Calculated properties

| formula | symmetry | case | theory | remark | result | lab value |
|---|---|---|---|---|---|---|
| ZrW2HfC4 | C2/m | on the lattice of ZrW2TiC4 | GGA-PBEsol | - | density of states within about 0.2 eV of the Fermi energy 0.274 states/eV per atom | - |
| ordered Hf0.5Zr0.5Pt6In | No. 139 | +4.5% (110) biaxial strain | HSE06 hybrid DFT | - | V/N 16.6 Å3/atom | - |
| ordered Hf0.25Zr0.25Ti0.5PdCuGa | No. 121 | under 7.5 GPa | GGA-PBEsol | - | calculated band-gap energy 0.00 eV | - |
| CoNi4Cu3 | P2/m | +1% biaxial strain in the (001) plane | PBEsol+DMFT | - | long-time d-shell moment in the paramagnet (maximum over sites) 1.220 μ_B; maximum short-time (τ = 0) d-shell moment 1.698 μ_B; mass enhancement m*/m 2.589 | - |
| alpha-NbO2 | I41/a | - | PBEsol+DMFT | - | long-time d-shell moment in the paramagnet (maximum over sites) 0.046 μ_B; maximum short-time (τ = 0) d-shell moment 1.397 μ_B | - |
| Cs2KTbCl6 | P4/mmm | P4/mmm order with 67% unlike pairs | GGA-PBEsol | doubtful | energy relative to the Fm-3m ordering 48.33 meV/atom | - |
| B2 TiRu | Pm-3m | - | SCAN | - | V/N 14.2 Å3/atom | volume = 14.42 Å³/atom (diffraction) |
| HfSn2SiO8 | Pmmn | - | SevenNet-0 (machine-learned potential) | - | incompressibility 203 GPa | - |